{"formula": "β-MgMoO4", "sg": "C2/m, no. 12", "expt.": "band gap = 4.97 eV (single crystal, optical absorption edge)", "xc": "HSE", "computed band gap Eg [eV]": 5.4}
{"formula": "baryte (BaSO4)", "xc": "GGA-PBEsol", "computed band gap Eg [eV]": 6.2}
{"formula": "FePS3", "sg": "C2/m", "case": "on the r2SCAN+rVV10 structure", "xc": "HISS", "computed band gap Eg [eV]": 3.4}
{"formula": "half-Heusler HfNiSn", "expt.": "band gap = 0.22 eV (half-Heusler, approximate, undoped)", "xc": "PBE0", "computed band gap Eg [eV]": 1.1}
{"formula": "wittichenite BiCu3S3", "expt.": "optical gap = 1.2 eV (direct forbidden Tauc fit, optical absorption)", "xc": "revTPSS", "remark": "it relaxed far from the starting structure", "computed band gap Eg [eV]": 0.3}
{"formula": "calcite-type VBO3", "case": "using the r2SCAN+U-optimized structure", "xc": "HISS", "computed band gap Eg [eV]": 4.4}
{"formula": "marcasite-type RuP2", "sg": "Pnnm, no. 58", "case": "at the r²SCAN equilibrium geometry", "expt.": "optical gap = 0.8 eV (300 K, direct)", "xc": "r2SCANh", "computed band gap Eg [eV]": 1.1}
{"formula": "Ruddlesden–Popper Sr3Ti2O7", "sg": "I4/mmm, no. 139", "case": "at the r²SCAN equilibrium geometry", "expt.": "band gap = 3.44 eV (powder, 295 K, diffuse reflectance)", "xc": "r2SCAN0", "computed band gap Eg [eV]": 4.5}
{"formula": "chalcopyrite ZnSnAs2", "expt.": "band gap = 0.73 eV (chalcopyrite, at Γ)", "xc": "HSE06+D3", "computed band gap Eg [eV]": 0.9}
{"formula": "Ba5(BO3)3F", "sg": "Pnma, no. 62", "case": "at the r²SCAN equilibrium geometry", "expt.": "optical gap = 5.42 eV (orthorhombic, Sr5(BO3)3F type, single crystal, 80 K, optical absorption)", "xc": "G₀W₀@r2SCAN, plus r2SCAN's shift by spin-orbit coupling", "computed band gap Eg [eV]": 6.6}
{"formula": "NaInSe2", "sg": "R-3m, no. 166", "case": "at the r²SCAN equilibrium geometry", "xc": "r2SCANh", "computed band gap Eg [eV]": 2.0}
{"formula": "scheelite-type PbMoO4", "xc": "HSE", "computed band gap Eg [eV]": 4.0}
{"formula": "delafossite CuAlO2", "sg": "R-3m, no. 166", "xc": "PBE+D3", "computed band gap Eg [eV]": 1.9}
{"formula": "rock-salt PbSe", "sg": "Fm-3m", "expt.": "band gap = 0.28 eV (cubic, direct)", "xc": "r2SCANh", "computed band gap Eg [eV]": 1.0}
{"formula": "stibnite Sb2S3", "sg": "Pnma, no. 62", "expt.": "band gap = 1.7 eV (antimonite)", "xc": "HSEsol", "computed band gap Eg [eV]": 1.8}
{"formula": "monazite-type SrSeO4", "case": "at the r²SCAN equilibrium geometry", "xc": "G₀W₀@HSE06", "computed band gap Eg [eV]": 7.8}